TiHf2V [F-43m, #216] / MACE-MPA-0 (machine-learned potential) / volume: 18.8 Å³ per atom
AlGe2Sb [I-42d, #122], +1.6% isotropic strain within the (001) plane / MS1 / volume: 27.1 Å³ per atom
Hf2S3Se [Pm], -0.75% biaxial strain in the (100) plane / r2SCAN+D3(BJ) / volume: 22.9 Å³ per atom
iron chromium sulfide [C2/m, #12], at p = 12 GPa / PET-OMat-S (machine-learned potential) / volume: 12.7 Å³ per atom; vs expt.: FeCr2S4 (Fd-3m) at ambient pressure: volume = 17.83 Å³/atom (diffraction)
LaScCu2 [P4/mmm, #123] / DFT-HSE06 / volume: 20.8 Å³ per atom
Rb2LiAlF6 [P-3m1, #164], -1% isotropic strain within the (11-20) plane / DFT-HSE06 / volume: 15.0 Å³ per atom
AuCu3 [R-3m, #166] / r2SCAN+D4 / volume: 12.9 Å³ per atom; vs expt.: AuCu3 (Pm-3m): volume = 13.08 Å³/atom (diffraction)
PtNi2Ge4 [R-3m] / r2SCAN+rVV10 / volume: 15.1 Å³ per atom